{"formula": "wurtzite BN(11-20) surface", "case": "d_slab = 8.9 Å", "experiment": "BN (cubic, F-43m): electron affinity = -0.3 eV", "xc": "WC", "electron affinity [eV]": 2.89}
{"formula": "monoclinic GeSiO4", "sg": "P21, no. 4", "xc": "DFT-PBE", "lattice constant a [Å]": 5.067, "lattice constant b [Å]": 5.105, "lattice constant c [Å]": 7.131, "density [g/cm³]": 2.966, "β of the conventional cell [°]": 90.26}
{"formula": "Heusler MnFe2Si(110) surface", "case": "d_slab = 7.7 Å", "xc": "MACE-MPA-0 (machine-learned potential)", "surface energy [J/m2]": 2.19}
{"formula": "vacancy-ordered double perovskite Cs2HfCl6(111) surface", "case": "d_slab = 11.9 Å", "experiment": "bulk Cs2HfCl6 (Fm-3m): optical gap = 5.6 eV (powder, photoluminescence excitation maximum of the intrinsic 375 nm emission)", "xc": "HSE06@PBE", "theoretical smallest direct gap [eV]": 5.863}
{"formula": "Cs3Y3N2", "sg": "P-62m", "case": "C substituting for N, 1 in 6", "xc": "DFT-PBE", "density of states within about 0.4 eV of the Fermi level [states/eV per atom]": 0.929}
{"formula": "orthorhombic CuAl2(010) surface", "sg": "Cmmm, no. 65", "case": "d_slab = 17.4 Å", "xc": "revPBE+D3(BJ)", "density of states within about 0.2 eV of the Fermi level [states/eV per atom]": 0.339}
{"formula": "rhombohedral MgIn2Se4", "sg": "R-3m, no. 166", "case": "neutral native In interstitial (In_i), supercell size: 28 atoms, reference: pure elements", "xc": "PET-OMat-S (machine-learned potential)", "remark": "doubtful: it includes the strain energy of another functional's geometry", "defect formation energy [eV]": 1.41}
{"formula": "monoclinic Rh3Te4", "sg": "C2/m, no. 12", "xc": "DFT-PBEsol", "lattice constant a [Å]": 12.67, "lattice constant b [Å]": 3.999, "lattice constant c [Å]": 6.818, "density [g/cm³]": 9.071, "mean distance to the nearest neighbour [Å]": 2.630, "β of the conventional cell [°]": 119.8}